formula & symmetry & case & method & result & experimental value \\
\hline
hexagonal CdS & - & B4-type starting model & mBEEF & V/N 25.8 Å^3/atom & volume 25.12 Å³/atom (diffraction) \\
orthorhombic C$_6$H$_{11}$NO$_2$ & Pna2$_1$ & - & rVV10 & V/N 7.7 Å^3/atom & - \\
HfZr2GeO8 & I4/mmm & - & MACE-MPA-0 (machine-learned potential) & formation energy from the elements -2.91 eV atom⁻¹ & - \\
CaAlSbS & R3m & - & r2SCAN meta-GGA & D$_{calc}$ 2.996 g/cm3; ⟨d$_{NN}$⟩ 2.514 angstrom; lattice parameter a 4.423 angstrom; length of lattice vector c 21.68 angstrom; mean Ca-site bond distance (CN = 4) 2.811 angstrom & - \\